Crystal & Space group & Case & Theory & Calculated band gap [eV] & measured \\
\hline
Ta$_2$MoCd & Fm-3m, #225 & - & WC & 0.00 & - \\
ordered HfSn$_{0.5}$Si$_{0.5}$O$_4$ & I-4m2, #119 & -2% (100) biaxial strain & HSE06@PBE & 5.33 & - \\
Sc$_2$Ge$_2$S$_5$ & P-3m1, #164 & - & hybrid DFT (HSE06) & 1.36 & - \\
Li$_2$GeO$_3$ & Cmc2$_1$, #36 & - & DFT-PBEsol & 3.67 & optical gap = 6.0 eV \\